DFT results

Within r2SCAN+rVV10, trigonal Cs2KSb2Cl9 (P-3m1, trigonal) is found to have a volume per atom of 31.5 A^3/atom.
tetragonal ScPd5Ga2 (I4/mmm, tetragonal) was studied in r2SCAN meta-GGA, where its volume per atom equals 15.1 A^3/atom.
monoclinic C16H18ClNO2 (P21, monoclinic) was studied in r2SCAN+rVV10, where its volume per atom equals 9.2 A^3/atom.
Within r2SCAN+rVV10, monoclinic C7H6N2O8 (C2, monoclinic) is found to have a volume per atom of 9.4 A^3/atom. As measured, it has a volume of 10.34 Å³/atom (293 K, diffraction).
tetragonal CaCu9Sn4 (I4/mcm, tetragonal) was studied in r2SCAN meta-GGA, where its volume per atom equals 16.2 A^3/atom.
Within r2SCAN+rVV10, In(SH)Se (Cmc21) is found to have a volume per atom of 21.1 A^3/atom.
Within r2SCAN meta-GGA, rhombohedral CoPd3 (R-3m, rhombohedral) is found to have a volume per atom of 14.1 A^3/atom.
Mg2NbRh5B2 (P4/mbm) was studied in r2SCAN meta-GGA, where its volume per atom equals 13.3 A^3/atom.
triclinic C5H18N2O21Se6V3 (P1, triclinic) was studied in r2SCAN+U+rVV10, where its volume per atom equals 10.6 A^3/atom. When C5H18N2O21Se6V3 (P1) is measured, the volume is 10.78 Å³/atom (100 K, diffraction).
Within r2SCAN meta-GGA, orthorhombic YbCo5P3 (Pnma, orthorhombic) is found to have a volume per atom of 11.9 A^3/atom.
Rb2SnAsH (P21/m) was studied in r2SCAN+rVV10, where its volume per atom equals 31.0 A^3/atom.
Within r2SCAN+U, MnTcO4F (C2/m) is found to have a volume per atom of 16.2 A^3/atom.
orthorhombic La2Mg4RhIr (Amm2, orthorhombic) was studied in r2SCAN meta-GGA, where its volume per atom equals 22.9 A^3/atom.
orthorhombic CoInZrS3 (Cmcm, orthorhombic) was studied in r2SCAN meta-GGA, where its volume per atom equals 21.0 A^3/atom.
Within r2SCAN meta-GGA, orthorhombic RhRuO4 (Cmmm, orthorhombic) is found to have a volume per atom of 10.4 A^3/atom.
Within r2SCAN meta-GGA, Nb14MoIr (P4/mmm) is found to have a volume per atom of 17.5 A^3/atom.
cubic Ni3B7O13Cl (F-43c, cubic) was studied in r2SCAN+U, where its volume per atom equals 9.0 A^3/atom. In experiments on Ni3B7O13Cl (Pca21), the volume is 9.07 Å³/atom (diffraction).
Within r2SCAN meta-GGA, orthorhombic Li3P7 (P212121, orthorhombic) is found to have a volume per atom of 19.7 A^3/atom.
hexagonal Ti5Si3C (P63/mcm, hexagonal) was studied in r2SCAN meta-GGA, where its volume per atom equals 13.8 A^3/atom.
tetragonal Pd5PbP (P4/mmm, tetragonal) was studied in r2SCAN meta-GGA, where its volume per atom equals 16.1 A^3/atom.
Within r2SCAN meta-GGA, cubic Ba2Ge (Fm-3m, cubic) is found to have a volume per atom of 43.0 A^3/atom. When Ba2Ge (Pnma) is measured, the volume is 38.42 Å³/atom (diffraction).
Within r2SCAN meta-GGA, monoclinic CaPt6B3 (Cm, monoclinic) is found to have a volume per atom of 14.2 A^3/atom.
Within r2SCAN meta-GGA, tetragonal Fe8As (I4/mmm, tetragonal) is found to have a volume per atom of 12.2 A^3/atom.
orthorhombic Mg2NiPdGe2 (Ibam, orthorhombic) was studied in r2SCAN meta-GGA, where its volume per atom equals 16.6 A^3/atom.